We ran Boltzmann equation in r²SCAN+rVV10 on SrSc₂S₄ (strontium scandium sulfide) (space group Pnma) and found that its r2SCAN BTE coherent share of κ_lat at room temperature is 7.57 %, its ratio of largest to smallest principal lattice thermal conductivity at room temperature from the phonon Boltzmann equation at the r²SCAN level is 2.16, its lowest principal lattice thermal conductivity at room temperature from the phonon Boltzmann equation with r2SCAN force constants is 3.01 W/m·K, its ⟨Γ/ω⟩ (phonon BTE, r2SCAN, 300 K) is 1.27 % and its average κL at room temperature (BTE, r2SCAN) is 4.21 W/m·K.

When NiSi (nickel silicide) (space group Pmmn) is calculated with r2SCAN, the mean atomic volume is 11.3 Å^3/atom. When NiSi (Pnma) is measured, the volume is 12.15 Å³/atom (diffraction).

We ran r²SCAN+U, from the elastic constants on Mn₂VO₅ (manganese vanadium oxide) (space group C2/c) and found that its longitudinal sound velocity vl (polycrystalline average) is 6.77 km/s, its transverse elastic wave velocity vt of the polycrystalline material is 3.68 km/s and its Debye temperature (TD) derived from the elastic tensor is 527 K.

We ran r2SCAN on ZrV₃O₉ (zirconium vanadium oxide) (space group C2/c) and found that its mean atomic volume is 17.0 Å^3/atom.

We ran HSE06 on La₂SiP (space group C2/m) and found that its theoretical Eg is 0.00 eV.

We ran phonons at Γ and the response to a field (r²SCAN+rVV10) on CdI2-type HfSe₂ (temperature: 600, bands: hse06, carriers: holes, doping: 19) and found that its static dielectric constant εs (AMSET input) is 31.3 and its effective polar optical phonon energy is 26 meV.

We ran r²SCAN+U on the (0001) facet of Ni₄Nb₂O₉ (nickel niobium oxide) (space group P-3c1) and found that its γ_surf is 1.21 J/m².

We ran r2SCAN on Pr₁₂Ni₆Ge (praseodymium nickel germanide) (space group Im-3) and found that its resistivity ρ at 300 K is 248.8 uOhm cm.

We ran AMSET (on r²SCAN's bands) on BiScO₄ (bismuth scandium oxide) (space group P2/c) and found that its μe in the photodiode is 119.7 cm²/Vs and its μp in the photodiode is 6.9 cm²/Vs.

When ordered MgGeAs₁.₅P₀.₅ (space group C2) is calculated with HSE06, the mean atomic volume is 24.0 Å^3/atom.

When Na2FeF5 (space group C2/c) is calculated with r²SCAN+U with the gap of HSE06, with independent particles, the imaginary part of the film's refractive index at 193 nm is 0.42 and the thin-film refractive index (n) at λ = 193 nm is 1.75.

When Zn₂CoSiO₅ (space group C2/m) is calculated with r²SCAN+U, the density is 4.72 g/cm3.